First-principles data

As measured, Ga0.5Al0.5N (alloy, P63mc) has an electronic permittivity of 4.4 (film, in the basal plane, infrared ellipsometry). r2SCAN gives ordered Ga<sub>0.5</sub>Al<sub>0.5</sub>N (R3m, rhombohedral) (+2% biaxial strain in the (10-10) plane) a frequency of the lowest Γ-point optical mode (negative values denote imaginary frequencies) of 115.5 1/cm, a relative permittivity ε<sub>r</sub> (electronic contribution, averaged over directions) of 4.896 and a directionally averaged long-wavelength refractive index of 2.213. r2SCAN gives ZnRuNbHf (I4/mmm, tetragonal) (+1.12% shear strain between [001] and [110]) a mean NN distance of 2.755 Å, a minimum first-shell coordination distance d<sub>min</sub> of Ru of 2.735 Å and a largest Ru–ligand distance in the first coordination shell of 2.769 Å. HSE06 gives AlInAsP (P222<sub>1</sub>, orthorhombic) a calculated band gap of 1.82 eV. mBEEF predicts that Zr2MoPt (Fm-3m) has a cell volume per atom of 18.0 Å³/atom. PBEsol+D3 predicts that Al<sub>2</sub>AuAgS<sub>4</sub> (I-4, tetragonal) has an average electron effective mass of 0.19 mₑ. PBEsol predicts that CuAu<sub>2</sub>FrSe<sub>2</sub> (C2/m, monoclinic) (+2% uniaxial strain along [010], other dimensions held) (remark: without LO-TO splitting) has an ω<sub>max</sub>(Γ) of 306 1/cm. MACE-MPA-0 (machine-learned potential) gives CrLa<sub>2</sub>CaO<sub>6</sub> (R-3, rhombohedral) a cell volume per atom of 13.6 Å³/atom. r2SCAN gives Mo<sub>6</sub>Ta<sub>2</sub>W (P-31m, trigonal) a bulk resistivity at room temperature of 5.7 uOhm cm.